NiSn3O2F10 (space group C2/m) was studied in PBE+U, where its lattice constant a equals 9.391 Å, its lattice constant b equals 6.527 Å, its lattice constant c equals 8.505 Å and its β of the conventional cell equals 123.4 °. hexagonal CrHfN2 (space group P-6m2) was studied in LDA, where its net moment equals 0.4 μB per atom. monoclinic PdPtS2Te2 (space group P2/m) was studied in r2SCAN, where its volume equals 23 Å³ per atom. Within PBEsol, antiperovskite Sc3InB (space group Pm-3m) (at 6 GPa) is found to have a volume of 19 Å³ per atom. Experimentally, Sc3InB (Pm-3m) at ambient pressure has a volume of 18.96 Å³/atom (diffraction). NiAs-type AsTi was studied in PBEsol, where its volume equals 17 Å³ per atom. Within PBEsol, monoclinic NbO5V (space group Cm) is found to have a shortest distance from O to its first shell of neighbours of 1.591 Å and a longest distance from O to its first shell of neighbours of 2.161 Å. Within PBE+D3(BJ), In2SeS (space group P-6m2) (-0.75% biaxial strain in the (0001) plane) is found to have a volume of 28 Å³ per atom. HfTi2NbSi4 (space group Pmmm) was studied in PBEsol, where its density of states within about 0.2 eV of the Fermi level equals 0.578 states/eV per atom. tetragonal AsKMg (space group P4/nmm) was studied in GW (G₀W₀@PBE), where its calculated smallest direct gap equals 1.662 eV. Within SevenNet-l3i5 (machine-learned potential), YCu2Er (space group Fm-3m) is found to have a volume of 21 Å³ per atom. Within PBE, trigonal CHfSiSn (space group P3m1) is found to have a volume of 19 Å³ per atom. A two-dimensional crystal of Se2Ti (isotropic in-plane strain of +3%) was studied in vdW-DF-cx, where its work function equals 5.5 eV. Within PBEsol, pyrochlore Cd2O7Sb2 (+2% [001] uniaxial strain) is found to have an energy relative to the unstrained cell of 3.099 meV/atom and a uniaxial stress, positive in tension of 4.175 GPa. Within HSE06, Bi4SSeTe4 (space group C2/m) (at 6 GPa) is found to have a calculated smallest direct gap of 0.165 eV. Within GLLB-SC, zinc-blende GaSb (space group F-43m) (at 3 GPa) (remark: doubtful) is found to have a mean electron mass of 0.04 electron masses. In experiments on GaSb (sphalerite, F-43m) at ambient pressure, the electron mass is 0.0412 m_e (1 to 30 K, zone-centre minimum). Within PET-MAD-S 1.6+D3(BJ) (machine-learned potential), trigonal Bi3SeTe2 (space group P3m1) is found to have an energy of formation of -0.3 eV per atom.